HfZr4WN6 (P3m1) by PBEsol (remark: doubtful) -> e-ph resistivity at 300 K (I ∥ ab) 92.57 μΩ·cm, c-axis electron-phonon resistivity at 300 K 76.88 μΩ·cm, electron-phonon coupling constant λ 0.413, mean free path of electrons at 300 K 6.185 nm
ZrTiGe (I4/mmm) by r²SCAN -> e-ph resistivity at 300 K (I ∥ ab) 39.98 μΩ·cm, c-axis electron-phonon resistivity at 300 K 52.87 μΩ·cm, electron-phonon coupling constant λ 0.573, mean free path of electrons at 300 K 3.236 nm
Hf2AlO (P63/mmc) by r²SCAN -> e-ph resistivity at 300 K (I ∥ ab) 43.14 μΩ·cm, c-axis electron-phonon resistivity at 300 K 75.60 μΩ·cm, electron-phonon coupling constant λ 0.529, mean free path of electrons at 300 K 3.981 nm
palladium (Pd), ε_biax = +1.5% in the (111) plane by r²SCAN -> e-ph resistivity at 300 K (I ∥ ab) 10.33 μΩ·cm, c-axis electron-phonon resistivity at 300 K 9.573 μΩ·cm, electron-phonon coupling constant λ 0.424, mean free path of electrons at 300 K 7.346 nm [measured: unstrained Pd (Fm-3m): resistivity 10.8 μΩ cm (293 K), resistivity 11 μΩ cm (bulk)]
Cu5Al (P-62m) by r²SCAN -> e-ph resistivity at 300 K (I ∥ ab) 3.894 μΩ·cm, c-axis electron-phonon resistivity at 300 K 3.036 μΩ·cm, electron-phonon coupling constant λ 0.204, mean free path of electrons at 300 K 24.44 nm
LaIrGe (I41md) by PBEsol -> e-ph resistivity at 300 K (I ∥ ab) 123.9 μΩ·cm, c-axis electron-phonon resistivity at 300 K 102.6 μΩ·cm, electron-phonon coupling constant λ 0.804, mean free path of electrons at 300 K 3.310 nm
TiNbGe (P-62m) by PBEsol (remark: doubtful) -> e-ph resistivity at 300 K (I ∥ ab) 101.9 μΩ·cm, c-axis electron-phonon resistivity at 300 K 164.3 μΩ·cm, electron-phonon coupling constant λ 0.392, mean free path of electrons at 300 K 2.566 nm
TiHfCAs (P6_3mc) by r²SCAN -> e-ph resistivity at 300 K (I ∥ ab) 38.20 μΩ·cm, c-axis electron-phonon resistivity at 300 K 74.03 μΩ·cm, electron-phonon coupling constant λ 0.747, mean free path of electrons at 300 K 2.795 nm
HfPd5Zn (P4/mmm), using the NbPd5Zn cell parameters by r²SCAN -> e-ph resistivity at 300 K (I ∥ ab) 9.619 μΩ·cm, c-axis electron-phonon resistivity at 300 K 11.53 μΩ·cm, electron-phonon coupling constant λ 0.208, mean free path of electrons at 300 K 16.76 nm
niobium diboride (NbB2) (I4_1/amd) by r²SCAN -> e-ph resistivity at 300 K (I ∥ ab) 9.198 μΩ·cm, c-axis electron-phonon resistivity at 300 K 10.02 μΩ·cm, electron-phonon coupling constant λ 0.692, mean free path of electrons at 300 K 7.059 nm [measured: NbB2 (P6/mmm): resistivity 12 μΩ cm (293 K), electron–phonon coupling constant 0.36 (polycrystal, by McMillan's formula, McMillan formula from calorimetric Tc and Debye temperature); NbB2 (hexagonal, P6/mmm): resistivity 32 μΩ cm]
MgTiGa2 (P4/mmm) by r²SCAN -> e-ph resistivity at 300 K (I ∥ ab) 11.36 μΩ·cm, c-axis electron-phonon resistivity at 300 K 9.547 μΩ·cm, electron-phonon coupling constant λ 0.179, mean free path of electrons at 300 K 14.93 nm
Sc2AgGa3 (P3m1) by r²SCAN -> e-ph resistivity at 300 K (I ∥ ab) 22.36 μΩ·cm, c-axis electron-phonon resistivity at 300 K 67.01 μΩ·cm, electron-phonon coupling constant λ 0.152, mean free path of electrons at 300 K 13.39 nm
Mg2Y2Au2AgZn (P-4m2), using the Mg2Sc2Au2AgZn cell parameters by PBEsol -> e-ph resistivity at 300 K (I ∥ ab) 22.88 μΩ·cm, c-axis electron-phonon resistivity at 300 K 23.24 μΩ·cm, electron-phonon coupling constant λ 0.531, mean free path of electrons at 300 K 5.467 nm
Zr4RhGe (I422) by r²SCAN -> e-ph resistivity at 300 K (I ∥ ab) 264.1 μΩ·cm, c-axis electron-phonon resistivity at 300 K 45.41 μΩ·cm, electron-phonon coupling constant λ 0.681, mean free path of electrons at 300 K 2.197 nm
Zr2Mo3Al (R-3m), on the lattice of Zr2V3Al by PBEsol -> e-ph resistivity at 300 K (I ∥ ab) 13.30 μΩ·cm, c-axis electron-phonon resistivity at 300 K 27.45 μΩ·cm, electron-phonon coupling constant λ 0.393, mean free path of electrons at 300 K 6.266 nm
Ta2Ru (I4/mmm) by r²SCAN -> e-ph resistivity at 300 K (I ∥ ab) 38.75 μΩ·cm, c-axis electron-phonon resistivity at 300 K 59.04 μΩ·cm, electron-phonon coupling constant λ 1.577, mean free path of electrons at 300 K 3.569 nm